Computed values

At the PBEsol level, Bi substituting for Sn (site 2 of 6) in AuCuSn2 [P3m1] (16.7% Bi) shows a lattice constant a of 4.275 Å, a lattice constant c of 15.80 Å, a mean distance from the doped site to its 6 nearest neighbours of 2.828 Å and a change in volume per atom of 2.418 %.

According to PBE, Zn substituting for Cu in Cu2AlGaO4 [P-3m1] (1 in 8) has a lattice constant a of 2.953 Å, a lattice constant c of 11.56 Å, a mean distance from the doped site to its 2 nearest neighbours of 1.971 Å and a change in volume per atom of 1.119 %.

According to r2SCAN, a germanium-on-aluminum substitution (GeAl) (site 2 of 4) in InGaAl2N4 [Cm] (site fraction 1/8) has a lattice constant a of 11.97 Å, a lattice constant b of 3.227 Å, a lattice constant c of 11.29 Å, a mean distance from the doped site to its 4 nearest neighbours of 1.911 Å and a change in volume per atom of 1.450 %.

According to PBE, Heusler MnCo2Ge has a lattice constant a of 5.731 Å. Experimentally, it has a = 5.749 Å.

According to PBE+D3(BJ), ScSb3Se2Te4 [Cm] has a lattice constant a of 7.163 Å, a lattice constant b of 4.136 Å and a lattice constant c of 19.81 Å.

According to PBE+D3(BJ), CaFCl [P3m1] has a lattice constant a of 3.938 Å, a lattice constant c of 13.49 Å, a density of 2.599 g/cm³, a mean distance to the nearest neighbour of 2.503 Å and a mean spacing of the layers of 13.49 Å.

At the PBEsol level, beta-Sn3N4 [P63/m] shows a lattice constant a of 8.851 Å and a lattice constant c of 3.443 Å.

According to PBE, LaYO3 [Cm] (under +4.5% of biaxial strain in the (10-10) plane) has a lattice constant a of 6.321 Å, a lattice constant b of 3.984 Å and a lattice constant c of 6.324 Å.

At the PBEsol level, NbWMo [Fmm2] shows a lattice constant a of 3.177 Å, a lattice constant b of 4.510 Å, a lattice constant c of 13.47 Å, a density of 12.83 g/cm³, a mean distance to the nearest neighbour of 2.714 Å and a shortest distance between two atoms of 2.692 Å.

At the PBE+D3(BJ) level, TlGaSe2 [P-6m2] shows a lattice constant a of 3.954 Å and a lattice constant c of 16.32 Å.

According to r2SCAN, Mg3In2SiO8 [P1] has a lattice constant a of 3.276 Å, a lattice constant b of 5.798 Å and a lattice constant c of 8.547 Å.

At the PBE+D3(BJ) level, ordered TiS0.5Se1.5 [P3m1] shows a lattice constant a of 3.415 Å and a lattice constant c of 12.13 Å.